- Rh2Ru2SrB4 in P-4, tetragonal: DFT-r2SCAN density 7.84 g/cm³, energy above competing phases 39 meV/atom, cohesive energy 6.02 eV/atom, states at Fermi level 0.20 per eV per atom
- AgInSe2 in R3m: r²SCAN+rVV10 density 6.42 g/cm³, energy above competing phases 63 meV/atom, cohesive energy 3.24 eV/atom [experimental value: AgInSe2 (I-42d): cohesive energy = 3.122 eV per atom (mass spectrometry); AgInSe2 (chalcopyrite, I-42d): density = 5.81 g/cm³ (X-ray)]
- MAX-phase InZr2N: r²SCAN with the coupling to phonons Sommerfeld coefficient γ in r2SCAN 5.51 mJ/(mol K²)
- AlCdMgBiTe2 in P6_3mc, hexagonal: r²SCAN+rVV10 bulk modulus 42 GPa
- DyMgNi4H6 in F-43m: DFT-r2SCAN (remark: 4f moments left out) magnetic moment 0.00 μB/atom
- NiGe2O6 in P4_2/mnm, tetragonal, temperature: 300: DFT-r2SCAN lattice thermal conductivity along c at 300 K by the Boltzmann equation in r2SCAN 43.89 W/(m K)
- NdOF (100) in Pnma, orthorhombic: r²SCAN+rVV10 surface energy 1.10 J/m2
- Mg5Ga6O14 in C2/m: DFT-r2SCAN density 5.02 g/cm³, energy above competing phases 46 meV/atom, cohesive energy 5.05 eV/atom
- MnGeO4 in Pmn21, temperature: 300, grain: 20: DFT-r2SCAN (remark: without scattering by spins) lattice thermal conductivity in its best direction at 300 K by the Boltzmann equation in r2SCAN 57.62 W/(m K), mean lattice thermal conductivity with one isotope of each element at 300 K by the Boltzmann equation in r2SCAN 40.72 W/(m K), lattice thermal conductivity along a at 300 K by the Boltzmann equation in r2SCAN 57.62 W/(m K), lattice thermal conductivity along b at 300 K by the Boltzmann equation in r2SCAN 28.60 W/(m K), lattice thermal conductivity along c at 300 K by the Boltzmann equation in r2SCAN 32.24 W/(m K)
- TlMoS2 in P63/mmc: DFT-r2SCAN spin polarisation of the current, negative for the minority spin 0.00 %, lowest plasma frequency of any direction 3.11 eV, highest plasma frequency of any direction 5.66 eV, resistivity times mean free path 15.7 10⁻¹⁶ Ω m², resistivity times mean free path, along the best axis 13.8 10⁻¹⁶ Ω m², resistivity times mean free path, along the worst axis 22.0 10⁻¹⁶ Ω m²
- KF (11-24) in P6_3/mmc, hexagonal: DFT-r2SCAN surface energy 0.34 J/m2
- 2H-GaAs: r²SCANh volume 22.6 Å³/atom [experimental value: GaAs (F-43m): volume = 22.59 Å³/atom (diffraction)]
- ScSb3Te6 (001) in C2/m, monoclinic: r²SCAN+rVV10 surface energy 0.15 J/m2
- CdTeSe in P2_13, cubic, element: Te: r²SCAN+rVV10, harmonic lowest optical phonon at Γ (negative if imaginary) by r2SCAN 36 cm⁻¹, highest phonon at Γ without the LO shift by r2SCAN 226 cm⁻¹, lowest phonon among the waves that double the cell (negative if imaginary) by r2SCAN 33 cm⁻¹, most imaginary phonon (negative, or 0 if there is none) by r2SCAN 0 cm⁻¹, top of the phonon spectrum by r2SCAN 227 cm⁻¹, mean phonon frequency by r2SCAN 107 cm⁻¹
- rocksalt GeTe: HSEsol, of the electrons alone, at long wavelengths birefringence 0.000, refractive index 8.647 [experimental value: GeTe (R3m): refractive index = 6 (polycrystal, 298 K, zero-frequency limit, electronic part only)]
- Sc2SiSe in Cmcm, orthorhombic, spin-orbit: if heavy: DFT-r2SCAN phonon-limited resistivity at 300 K along the best direction in r2SCAN, with any correction for spin-orbit coupling 21.30 μΩ cm, ratio of the highest to the lowest resistivity by direction in r2SCAN, with any correction for spin-orbit coupling 3.32, phonon-limited resistivity at 77 K by Ziman's formula 3.68 μΩ cm, rise of the phonon-limited resistivity with temperature at 300 K in r2SCAN, with any correction for spin-orbit coupling 0.387 % per K, Drude lifetime of the electrons at 300 K in r2SCAN, with any correction for spin-orbit coupling 16.3 fs, plasma energy in r2SCAN, with any correction for spin-orbit coupling 3.00 eV
- Al4RuMo2B2 in Pmmn, orthorhombic: DFT-r2SCAN volume 12.3 Å³/atom
- SnSb2Te4 in R-3m, rhombohedral: DFT-HSE06 (remark: without spin-orbit coupling) calculated band gap 0.35 eV
- Pd2Na4O (111) in P4/nmm, tetragonal: DFT-r2SCAN work function 2.62 eV
- CH2ClF (110) in P2_1, monoclinic: r²SCAN+rVV10 surface energy 0.18 J/m2
- CuNiFeGd in R3m, rhombohedral: DFT-PBEsol phonon-limited resistivity at 300 K along the best direction 71.98 μΩ cm, mean spin polarisation of a current that phonons alone scatter -74 %, size of the mean spin polarisation of a current that phonons alone scatter 74 %, largest spin polarisation along any direction of a current that phonons alone scatter 74 %
- ordered Mg0.75Zn0.25O2 in R-3, rhombohedral: DD-r²SCANH with spin-orbit coupling excess of the least direct gap over the band gap by DD-r2SCANH 0.09 eV
- Sc3AlO6 in R-3: DFT-r2SCAN density 3.90 g/cm³, energy above competing phases -1 meV/atom, cohesive energy 6.99 eV/atom
- PdCuSe2Cl in Pnma, orthorhombic: r²SCAN+rVV10 volume 19.8 Å³/atom
- BeHg6 in R-3: DFT-r2SCAN magnetic moment 0.00 μB/atom
- TaTiGdCaO7 in Imma, orthorhombic: r²SCAN with the gap of HSE06, with independent particles film's extinction coefficient k at 193 nm 0.99, film's refractive index n at 193 nm 2.32
- SnO2 in Pnma, orthorhombic, without spin polarization: PBE0 calculated band gap 4.09 eV [experimental value: SnO2 (P42/mnm): band gap = 3.6 eV (300 K, optical)]
- Mg2AlVN4 in I-4: r²SCAN+rVV10 bulk modulus 162 GPa
- MgSb3 in Im-3m, cubic: r²SCAN+rVV10 magnetic moment 0.00 μB/atom
- SnPdNa2 in F-43m, cubic: r²SCAN+rVV10 density 5.70 g/cm³, energy above competing phases 94 meV/atom, cohesive energy 2.79 eV/atom, states at Fermi level 0.43 per eV per atom
- BeSiAs2 (001) in P-4m2, tetragonal: DFT-r2SCAN surface energy 1.04 J/m2
- Fe2BaO4 in P2_1, monoclinic: r²SCAN+U density 4.57 g/cm³, energy above competing phases 12 meV/atom [experimental value: Fe2BaO4 (hexagonal, P63/mmc): density = 4.78 g/cm³ (298 K, X-ray)]